First-principles data

Calculations on Li2TaNbO6 [R3] with PBE+U yield a calculated smallest direct gap of 3.540 eV.

Calculations on ordered Cd0.75Zn0.25Se [P-43m] with r²SCAN+D3(BJ) yield a calculated smallest direct gap of 1.067 eV.

Calculations on K2TeCl6 [Fm-3m] (at 1 GPa) with DFT (PBEsol) yield a calculated smallest direct gap of 2.583 eV.

With HSE06@PBE, we obtain for BaHfO2F2 [R3m] a calculated smallest direct gap of 6.356 eV.

With GW (G0W0 from PBE), we obtain for LiNbO2 [P63/mmc] (+0.5% biaxial strain in the (0001) plane) a calculated smallest direct gap of 2.342 eV.

With GFN1-xTB (tight binding), we obtain for ZrSi4C5 [P3m1] a calculated smallest direct gap of 0.964 eV.

Calculations on SiGe7 [Pmm2] (-0.5% biaxial strain in the (001) plane) with DFT (LDA) (remark: doubtful: the gap is so narrow that the bands may be crossed or inverted) yield a calculated smallest direct gap of 0.017 eV.

Calculations on LiGaBr4 [Cmmm] (on the lattice of LiAlBr4) with PBE0 yield a calculated smallest direct gap of 3.132 eV.

Calculations on defect chalcopyrite cadmium indium telluride with PBE0 yield a calculated smallest direct gap of 2.152 eV. In experiments on CdIn2Te4 (I-4), the smallest direct gap is 1.25 eV.

Calculations on WGePbO6 [P2] (on the lattice of ZrGePbO6) with HSE06@PBE yield a calculated smallest direct gap of 4.501 eV.

Calculations on InAlPAs [P3m1] (+4.5% uniaxial strain along [11-20]) with GW (G0W0 from PBE) yield a calculated smallest direct gap of 0.872 eV.

With hybrid DFT (HSE06), we obtain for In6P5As [Pm] a calculated smallest direct gap of 1.296 eV.

With DFT (PBE), we obtain for NiAs-type MnSe [P63/mmc] (+0.5% uniaxial strain along [1-100]) (remark: doubtful: the gap is so narrow that the bands may be crossed or inverted) a calculated smallest direct gap of 0.539 eV. Experiment gives MnSe (F-43m) a band gap of 3.4 eV (film).

Calculations on ordered Cd0.5Zn0.5S [P3m1] with PBE+U yield a calculated smallest direct gap of 1.490 eV.

Calculations on a sheet of Bi2Sb2SeTe5 with optB86b-vdW yield a calculated smallest direct gap of 1.058 eV.

With hybrid DFT (HSE06), we obtain for KBaHfNbO6 [F-43m] a calculated smallest direct gap of 3.797 eV.